Calculated properties

Ta2Mo2CN (P-3m1) | r²SCAN+SOC | E_f -0.4 eV/atom
MgCdZn3Te5 (Imm2) | TM (remark: doubtful: it includes the strain energy of another functional's geometry) | E_f -0.4 eV/atom
SnPb2Se4 (Cm) | OFR2 (remark: doubtful: it includes the strain energy of another functional's geometry) | E_f -0.4 eV/atom
U3O8 (Cmmm) | HSE06 (remark: doubtful: it includes the strain energy of another functional's geometry) | E_f -3.4 eV/atom; vs expt.: U3O8 (Amm2): formation enthalpy = -3.37 eV/atom (298 K)
SrPd2In (P63/mmc) | PBEsol | E_f -0.6 eV/atom
NaAu3Co4O8 (Imm2) | r²SCAN+rVV10 (remark: doubtful: it includes the strain energy of another functional's geometry) | E_f -1.1 eV/atom
Mg4La3 (I4/mmm) | MACE-MPA-0 (machine-learned potential) | E_f 0.0 eV/atom
SbSeI (Pnma) | r²SCAN+D3(BJ) | E_f -0.5 eV/atom; vs expt.: formation enthalpy = -77.31 kJ/mol (powder, 298 K, electromotive force)
Hf4CuZn (P4/mmm) | vdW-DF (remark: doubtful: it includes the strain energy of another functional's geometry) | E_f -0.1 eV/atom
Ta5Pt3 (Cmmm) | PBEsol | E_f -0.5 eV/atom
SrCaTe4 (P4/nbm) | HSE06 | E_f -1.2 eV/atom
Sr4Pt2Pd (R-3m) | HSE06 | E_f -0.7 eV/atom
Bi2GeO5 (Cmc21) | r²SCAN | E_f -1.6 eV/atom
CuFeSb (R3m) | SOGGA (remark: doubtful: it includes the strain energy of another functional's geometry) | E_f 0.1 eV/atom
MgLa6Sn (P4/mmm) | HSE06 (remark: doubtful: it includes the strain energy of another functional's geometry) | E_f -0.3 eV/atom
Zr3Co8In (P3m1) | HSE06 (remark: doubtful) | E_f -0.3 eV/atom
Ba2SrSnO (P4/mmm) | AM05 | E_f -1.5 eV/atom
BaMo3Te3 (P63/m) | r²SCAN-L | E_f -0.7 eV/atom
W2Mo3S10 (Cm), sheet, 1 layer | r²SCAN+rVV10 | E_f -1.0 eV/atom
TaIr4Al5 (P4/mmm) | r²SCAN | E_f -0.9 eV/atom
GaS2 (P-1), sheet, 1 layer | PET-OMAD-S+D3(BJ) (machine-learned potential) | E_f -0.5 eV/atom
Sr2CuO3 (Immm) | MS-PBEl (remark: doubtful: it includes the strain energy of another functional's geometry) | E_f -2.0 eV/atom
YScTi2V2Ir4 (C222) | r²SCAN | E_f -0.7 eV/atom
CdIn4As4Se (R3m) | SOGGA | E_f -0.2 eV/atom